Computed values

Formula	Space group	Case	observed	Theory	Remark	Result
tetragonal CrNb2O3	P4/mmm, No. 123	-	-	DFT (r2SCAN)	-	modulus of rigidity (G) 140 GPa; elastic modulus (E) 353 GPa
MnPdPt	Pmmm	-	-	DFT (r2SCAN)	-	energy by which FM order is favored over the best competing order -135 meV per magnetic atom
monoclinic LaScC2	P21/m, No. 11	-	-	r2SCAN+rVV10	the magnetic order is undecided	net magnetic moment μ 0.09 μ_B/atom
orthorhombic Sc2Ni2Si3	Cmcm, No. 63	ISPIN = 1	-	DFT (r2SCAN)	-	ΔH_f -0.83 eV per atom
Ag12Au4Te7Se	R3	-	-	HSE06 with spin-orbit coupling	-	calculated electronic band gap 0.58 eV
Sb2O3	C2/m	no spin	Sb2O3 (Fd-3m): volume 17.17 Å³/atom (diffraction)	r2SCAN+rVV10	-	average volume per atom 20.0 Å³/atom
triclinic ReCoCu2AuGe	P1, No. 1	-	-	DFT (r2SCAN)	-	crystal density 12.87 g/cc; signed distance to the hull of all other phases (positive above) 74 meV per atom; cohesive energy 4.54 eV per atom; density of states at the Fermi level 0.37 per eV per atom
rhombohedral IrTeO6	R-3, No. 148	-	-	r2SCAN, by a search for non-collinear orders	-	net magnetic moment (non-collinear calculation) 0.00 μB per formula unit